First-principles data

akimotoite (MgSiO3) in R-3 by LDA → calculated E_gap 5.88 eV [observed: MgSiO3 (enstatite, Pbca): band gap = 8.8 eV (300 K, normal-incidence specular reflectance)]
Ga2InN3 in I4/mmm by PBE → volume per atom 11.0 Å3/atom
rhombohedral InSe, -0.5% (0001) biaxial strain by PBE+D3(BJ) → CBM effective mass 0.07 mₑ [observed: unstrained InSe (layered, R3m): electron mass = 0.081 m_e (along c, cyclotron resonance)]
GaInSe₂, freestanding sheet, lattice fixed to that of InGaS₂ by PBEsol → hole eff. mass (directional harmonic avg.) 0.267 mₑ
Mg₂SSe in No. 115, -1% (001) biaxial strain by r2SCAN+rVV10 → volume per atom 24.0 Å3/atom
Ge₃Si in No. 160 by GFN1-xTB (tight binding) → volume per atom 23.7 Å3/atom
S₃W in No. 221 by PBE (remark: doubtful: it includes the strain energy of another functional's geometry) → ΔE relative to P4/nmm 83.34 meV atom⁻¹
HfGe5N8 in R-3m by rev-vdW-DF2 → volume per atom 11.0 Å3/atom
BiNaO₂ in No. 166 by PBE → CBM effective mass 0.34 mₑ
Cd₂SSe in No. 160 by r2SCAN (remark: doubtful: it includes the strain energy of another functional's geometry) → formation enthalpy -0.76 eV/atom
B1 CaO, +3% (001) biaxial strain, out-of-plane dimension fixed by r2SCAN+D3(BJ)-ATM → static relative permittivity 17.2 [observed: unstrained CaO (NaCl type, Fm-3m): static permittivity = 11.8]
NiZn in R-3m, started as CuPt type by r2SCAN (remark: doubtful: it includes the strain energy of another functional's geometry) → relative energy E_rel vs. the CsCl-type polymorph 118.1 meV atom⁻¹
L12 In₃Sc by PBE (remark: doubtful) → mean Fermi velocity ⟨v_F⟩ 6.092 10⁵ m/s
O₁₀Ta₃V in No. 38, [001], [100] shear strain component = +1.5% by r2SCAN (remark: doubtful) → CBM effective mass 1.74 mₑ
Li₂NbO₆Ta in No. 5, -4.5% (001) biaxial strain by PBE → CBM effective mass 1.22 mₑ
AgLiNbO₆Ta in No. 146, lattice fixed to that of NaLiTaNbO₆ by HSE06@PBE → calculated E_gap 4.07 eV
CaCl₂H₂Rb₂ in No. 123 by PBE+D3(BJ) (remark: without LO-TO splitting) → maximum zone-center phonon frequency (no LO-TO splitting) 1038 cm^-1
InN₅Sc₄ in No. 87, -1.6% (100) biaxial strain by PET-OMat-S+D3(BJ) (machine-learned potential) → E_strain 8.204 meV atom⁻¹, mean in-plane stress (negative in compression) -7.340 GPa
LaLuO₃ in No. 156 by revPBE → hole eff. mass (directional harmonic avg.) 1.204 mₑ
Cr₂SbTe in No. 187, +2.4% (0001) biaxial strain, out-of-plane dimension fixed by r2SCAN+rVV10 → net spin moment 1.76 μB/atom
SrGa2In2 in Imm2, on the lattice of SrGa2Al2 by PBE → average nearest-neighbor distance ⟨d_NN⟩ 2.734 angstrom, average distance from the In site to the atoms in its nearest-neighbour shell 2.700 angstrom
cubic BN by non-SCC DFTB (tight binding) → energy relative to wurtzite -18.24 meV atom⁻¹
BiGe₂InS₅ in No. 156 by rVV10 → second-order elastic constant C44 15.89 GPa, Poisson's ratio (Voigt–Reuss–Hill average) 0.335
Cs2TiCl6 in Fm-3m by MACE-MPA-0 (machine-learned potential) → volume per atom 33.1 Å3/atom [observed: volume = 29.64 Å³/atom (diffraction)]
inverse perovskite Ba₃OPb by WC (remark: doubtful) → v_L (polycrystal) 3.397 km/s, transverse sound velocity v_t of the polycrystalline aggregate 2.008 km/s, θ_D from the mean sound velocity 208.3 K
2H-AsGa by HSE06+D3(BJ) → calculated E_gap 1.28 eV [observed: AsGa (F-43m): band gap = 1.42 eV (300 K)]
Fe₄O₁₁Sr₄ in No. 65, -3% axial strain in the [001] direction by PBEsol → net spin moment 0.73 μB/atom
SbScSeTe₂, freestanding sheet by PW91 → calculated smallest valence-to-conduction band gap at the same k-point 1.176 eV
AlGaTi₂ in No. 65 by PET-OMat-S (machine-learned potential) (remark: without LO-TO splitting) → maximum zone-center phonon frequency (no LO-TO splitting) 321 cm^-1
AgCuSn in No. 156 by PBE → calculated E_gap 0.00 eV
δ-YH2 in Fm-3m by PET-OMAD-S (machine-learned potential) (remark: without LO-TO splitting) → maximum zone-center phonon frequency (no LO-TO splitting) 1081 cm^-1
ZrVN2 in P4/mmm by MACE-MPA-0 (machine-learned potential) (remark: without LO-TO splitting) → maximum zone-center phonon frequency (no LO-TO splitting) 480 cm^-1